Crystal  Symmetry  Case  Theory  Remark  V/N [A^3/atom]  experiment
marcasite OsN$_{2}$  -  -  DFT-r2SCAN  -  9.1  -
Sb  I41/amd  -  DFT-HSE06  -  28.4  Sb (R-3m): volume 30.14 Å³/atom (diffraction)
AgCuAuInBi$_{2}$  Pmm2  superlattice with 1/1 periodicity  r2SCAN-L  -  24.4  -
CrFeSi$_{2}$  Fm-3m  -  DFT-PBEsol  -  10.9  -
NbWC$_{2}$  Pmc2$_{1}$  superlattice with 2/2 periodicity  DFT-PBEsol  -  10.8  -
TaTi  P-6m2  superlattice with 1/1 periodicity  EAM (force field)  -  17.7  -
phi-AgIn2  I4/mcm  -  vdW-DF3-opt1  -  22.2  volume 22.17 Å³/atom (diffraction)
WAs  Pnma  -  MS-PBEl  -  16.0  -
Ag4PtAu  P-3m1  2 + 2 superlattice  DFT-PBEsol  -  16.3  -
Pt$_{2}$Rh$_{2}$CuAl$_{3}$  Pmmm  superlattice with 1/1 periodicity  MACE-MPA-0 (machine-learned potential)  -  13.9  -
TaNbAsP  Pm  2 + 2 superlattice  PET-MAD-S 1.6 (machine-learned potential)  -  16.6  -
Co$_{2}$GaGe  Fm-3m  -  DFT-r2SCAN  -  11.8  -
Sc4Ag2MgCu  C2/m  2 + 2 superlattice  DFT-PBEsol  -  19.3  -
HfZrNb$_{4}$N$_{2}$  P4mm  superlattice with 1/1 periodicity  DFT-r2SCAN  -  15.2  -
Sr2SiGeO6  P4/mmm  1 + 1 superlattice  rigid-ion Morse (force field)  -  10.8  -
MgCoPtSi$_{2}$  Amm2  superlattice with 2/2 periodicity  DFT-PBEsol  -  15.0  -
BaSrOTe  Pma2  superlattice with 2/2 periodicity  DFT-r2SCAN  -  29.9  -
LiIr$_{2}$Si  Fm-3m  -  DFT (LDA)  -  11.8  -
ordered Al$_{0.5}$In$_{0.5}$B$_{2}$  Pmmm  superlattice with 1/1 periodicity  DFT-HSE06  -  10.1  -
MoWFe6  Amm2  1 + 1 superlattice  DFT-PBEsol  -  11.9  -
Cu3Al  Pmmn  -  EAM (force field)  doubtful: it relaxed to a cell whose proportions differ from the given one's by over 8%  13.2  -
LaCuHgAu  Amm2  1 + 1 superlattice  DFT-PBEsol  -  21.7  -
TaVCo$_{2}$Ni$_{2}$Si$_{6}$  Pm  superlattice with 1/1 periodicity  DFT-r2SCAN  -  13.4  -
Sc$_{2}$Ru  P4/mmm  -  DFT-PBEsol  -  18.8  -
ZrTiSi  Pma2  superlattice with 2/2 periodicity  DFT-PBEsol  -  17.3  -
chalcopyrite ZnGeAs2  I-42d  -  DFT-r2SCAN  -  22.5  volume 22.40 Å³/atom (diffraction)
CaMgPb$_{2}$P$_{4}$  I-4  superlattice with 3/3 periodicity  DFT-PBEsol  -  28.3  -
Cu$_{2}$AlGaO$_{4}$  P-6m2  superlattice with 2/2 periodicity  DFT-HSE06  -  10.5  -
MgZnSn$_{2}$Sb$_{4}$  I-4  superlattice with 3/3 periodicity  DFT-PBEsol  -  32.7  -
TiMnCo$_{4}$Sn$_{2}$  P4/mmm  superlattice with 1/1 periodicity  DFT-r2SCAN  -  13.6  -
BaBiN$_{3}$  Pm-3m  -  DFT-r2SCAN  -  16.8  -
ZnCdC$_{2}$N$_{4}$  R-3m  superlattice with 2/2 periodicity  DFT-r2SCAN  -  11.9  -